Computed values

Experiment gives CsPbBr3 (Pnma) a volume of 39.83 Å³/atom (diffraction).
Task: estimate the r2SCAN meta-GGA result for orthorhombic caesium lead bromide (space group Cmcm, no. 63).
Answer: volume 39 Å³ per atom